compound	space group	case	experiment	theory	remark	result
TaMoC2	P4/mmm, tetragonal	-	-	PBE	-	lowest optical phonon at the zone centre (negative if imaginary) 139.3 cm⁻¹
Hf4ZrCN4	R3m, rhombohedral	+1% biaxial strain in the (0001) plane	-	PBE	-	volume 12 Å³ per atom
Zr2Nb3C2N3	R3m, rhombohedral	-	-	PBEsol	-	volume 11 Å³ per atom
L12 Ni3Fe	-	-	-	PW91	-	bulk modulus 195 GPa
SnGe2	P-3m1	-	-	LDA	-	volume 25 Å³ per atom
WC-type HfS	P-6m2, hexagonal	-	-	LDA	-	shear modulus (Hill average) 107.9 GPa; Young's modulus (Hill average) 270.2 GPa; elastic constant C11 268.6 GPa; elastic constant C12 116.2 GPa; elastic constant C13 135.8 GPa; elastic constant C33 340.4 GPa
ZrSnS4	Cmmm, orthorhombic	-	-	PBEsol	-	volume 23 Å³ per atom
Au4NF	P-43m	at 10 GPa	-	PBEsol	-	calculated band gap 0.0 eV
MnP-type NiGe	-	-2.4% biaxial strain in the (001) plane	unstrained NiGe (Pnma): volume = 13.40 Å³/atom (diffraction)	MACE-MPA-0 (machine-learned potential)	-	volume 13 Å³ per atom
SrCaTi2O6	I-42m	-	-	PET-OMat-S (machine-learned potential)	-	volume 12 Å³ per atom
10H-ZnS	-	at 4.5 GPa	ZnS (zincblende, F-43m) at ambient pressure: band gap = 3.68 eV (300 K)	PBEsol0	-	calculated smallest direct gap 4.071 eV
FeZnTe2	P-4m2, tetragonal	-	-	rev-vdW-DF2	-	volume 25 Å³ per atom
Sr3Zr3Co2Ni2	Cm	-0.5% biaxial strain in the (100) plane	-	PBEsol	-	volume 23 Å³ per atom
InSbNi2O6	R3, rhombohedral	+2% biaxial strain in the (0001) plane	unstrained InSbNi2O6 (trigonal corundum-related Ni3TeO6 type, R3): ordered moment = 1.89 μB (for Ni, 1.7 K, neutron powder diffraction)	HSEsol	-	calculated smallest direct gap 2.507 eV; largest spin moment on one atom 1.685 μB
Ag2FCl	P4/mmm, tetragonal	-	-	PBE+D3(BJ)	-	volume 18 Å³ per atom
ordered Sc0.5Al0.5N	P3m1, trigonal	-	-	r2SCANh+SOC	-	calculated band gap 4.3 eV
LaLuO3	P-3m1, trigonal	-	-	AM05	doubtful: it includes the strain energy of another functional's geometry	formation energy -3.5 eV per atom
ordered Sn0.5Si0.5O2	Cmmm, orthorhombic	+3% biaxial strain in the (001) plane, other dimensions held	-	rigid-ion Morse (force field)	-	energy relative to the unstrained cell 31.66 meV/atom; mean in-plane stress, positive in tension 15.50 GPa
ordered Cd0.4Zn0.6O	R3m, rhombohedral	+3% biaxial strain in the (10-10) plane	-	CHGNet 0.3.0+D3(BJ) (machine-learned potential)	-	energy relative to the unstrained cell 9.876 meV/atom; mean in-plane stress, positive in tension 3.829 GPa
PbZrO3	P4mm, tetragonal	-	-	rVV10	doubtful: it includes the strain energy of another functional's geometry	formation energy -2.7 eV per atom
GeSi2	Imm2, orthorhombic	at 2 GPa	-	LDA	without LO-TO splitting	highest zone-center phonon 502 cm⁻¹
AlB6N7	Fmm2, orthorhombic	at 4 GPa	-	PBE+D3(BJ)	-	volume 9 Å³ per atom
ordered Ga0.5Al0.5As0.5Sb0.5	R3m, rhombohedral	-2% biaxial strain in the (10-10) plane	-	PBE	-	volume 26 Å³ per atom
BaTaAsO2	P4/mmm, tetragonal	-	-	TPSS	-	calculated band gap 0.0 eV